Simulation summary

crystal & symmetry & case & expt. & functional & remark & result \\
\hline
rhombohedral GaInO3 & R3c, no. 161 & - & GaInO3 (P63/mmc): volume 11.42 Å³/atom (diffraction) & SevenNet-l3i5 (machine-learned potential) & - & volume 11.5 Å³/atom \\
CoNi2Cu2 & I4/mmm & - & - & GGA-PBEsol & - & net magnetic moment 0.49 μB/atom \\
cubic Ti3NbC4 & Pm-3m, no. 221 & - & Ti0.75Nb0.25C (alloy, Fm-3m): Young's modulus 497 GPa (nanoindentation) & MACE-MPA-0 (machine-learned potential) & - & shear modulus (Hill average) 202.2 GPa; Young's modulus (Hill average) 490.2 GPa; energy of mixing from TiC and NbC in the Fm-3m structure -21.20 meV/atom; Poisson's ratio (Hill average) 0.212; longitudinal speed of sound in a polycrystal 9.918 km/s; transverse speed of sound in a polycrystal 5.994 km/s \\
hexagonal WN(10-10) slab & P6_3mc, no. 186 & film 5.0 angstroms in thickness & - & GGA-PBEsol & - & surface energy 1.40 J/m2 \\
Cd3Zn2Se4Te & Cm & (010) surface, 6.5 Å film & - & SCAN & doubtful: it includes the strain energy of another functional's geometry & surface energy 0.37 J/m2 \\
In4BrCl3 & - & sheet & - & WC & doubtful: it includes the strain energy of another functional's geometry & energy of mixing from InCl and InBr as such sheets 5.918 meV/atom \\
hexagonal MgGa3 & P6_3/mmc, no. 194 & neutral Mg monovacancy, in the magnesium-rich limit, using a cell of 24 atoms & - & GGA-PBEsol & doubtful & formation energy 0.50 eV \\
monoclinic YSc4In2N7 & Cm, no. 8 & neutral Sc monovacancy (site 4 of 4), supercell of 28 atoms & - & GGA-PBE & doubtful: the moment doesn't fit the electron count, so bands are partly filled on this k-mesh & net spin moment of the cell 1.258 μB; largest spin moment on one atom 0.278 μB \\